In the lab, LaNiO3 (R-3c) shows a band gap of 0 eV (a metal, no gap).
Q: What does PBEsol+DMFT at 600 K, paramagnetic give for perovskite LaNiO3 [R-3c] (double counting: following, kelvin: 600)?
A: The paramagnetic DMFT band gap is 0.8 eV, the largest persistent on-site moment along one axis in the paramagnetic DMFT solution is 1.6 μB and the max. local √⟨m_z²⟩ (DMFT) is 1.72 μB.

Q: What does PBE0 give for BaSr2F6 [P-62m]?
A: The formation energy per atom is -4.01 eV per atom.